Calculated properties

| crystal | symmetry | case | theory | remark | result | measured |
|---|---|---|---|---|---|---|
| Ag3PO4 | Cm | - | DFT (LDA) | - | atomic volume 13.0 A^3/atom | Ag3PO4 (P-43n): volume 13.68 Å³/atom (diffraction) |
| BaCuTe<sub>2</sub> | P2<sub>1</sub>/c | - | DFT-HSE06 | - | computed bandgap 0.00 eV | - |
| Zr2NbMoCl2 | P4mm | - | rev-vdW-DF2 | - | atomic volume 19.7 A^3/atom | - |
| α-TiNI | Pmmn | - | r²SCAN+rVV10 | - | magnetic moment per atom 0.00 μB per atom | - |
| 6R-PbI<sub>2</sub> | - | - | DFT-HSE06 | - | computed minimum direct band gap 2.95 eV | PbI2 (P-3m1): band gap 2.5 eV (earlier measurements by other methods) |
| ThCuPO | P4/nmm | - | DFT-r2SCAN | - | magnetic moment per atom 0.00 μB per atom | - |
| CoPa<sub>2</sub>O<sub>6</sub> | C2/c | - | r²SCAN+U | - | largest atom-resolved magnetic moment 2.62 Bohr magnetons; spontaneous magnetization 0.00 T; magnetic energy difference ΔE = E<sub>other</sub> − E<sub>FM</sub> (lowest-energy other order) -1 meV per magnetic atom | - |
| RbHSe | P4/nmm | - | PBEsol, harmonic | - | lowest zone-centre optic phonon wavenumber calculated with PBEsol (negative when imaginary) -254 1/cm; PBEsol wavenumber of the highest mode at q = 0 with no LO-TO correction 2176 1/cm; min ω<sub>ph</sub>(q) over cell-doubling q (PBEsol, < 0 if imaginary) -253 1/cm; largest imaginary phonon frequency from PBEsol (shown as negative, 0 if none) -254 1/cm; highest phonon frequency calculated with PBEsol 2269 1/cm | - |
| TlNiF<sub>6</sub> | P-1 | - | r²SCAN+U | the magnetic order is undecided | largest atom-resolved magnetic moment 0.94 Bohr magnetons; spontaneous magnetization 0.11 T; magnetic energy difference ΔE = E<sub>other</sub> − E<sub>FM</sub> (lowest-energy other order) 0.0 meV per magnetic atom | - |
| HgBe<sub>3</sub>Te<sub>4</sub> | I-42m | - | DFT-HSE06 | - | formation enthalpy -0.41 eV/atom | - |
| BiMnO<sub>3</sub> | C2/c | gap: HSE06, wavelength: 589, thickness: 500 | r²SCAN+U with independent particles and HSE06's gap, at long wavelengths | - | index of refraction n(λ → ∞) at the independent-particle level 2.67; IPA birefringence Δn(0) in the static limit 0.099 | - |
| Na<sub>3</sub>AsSe<sub>3</sub> | P2<sub>1</sub>3 | - | r²SCAN+rVV10 | - | crystal density 3.70 g/cm³; energy above the convex hull of competing phases -43 meV per atom; cohesive energy 3.03 eV/atom | - |
| Na<sub>2</sub>Cu<sub>2</sub>TeO<sub>6</sub> | C2/m | - | DFT-r2SCAN | - | crystal density 4.88 g/cm³; energy above the convex hull of competing phases -12 meV per atom; cohesive energy 3.94 eV/atom | - |
| YHf4C5 | I4/m | - | DFT-r2SCAN | - | formation enthalpy -0.86 eV/atom | - |
| NiFeOF<sub>3</sub> | C2/m | - | r²SCAN+rVV10 | - | computed minimum direct band gap 1.89 eV | - |
| RbCu<sub>2</sub>P | R-3m | - | DFT-HSE06 | - | magnetic moment per atom 0.00 μB per atom | - |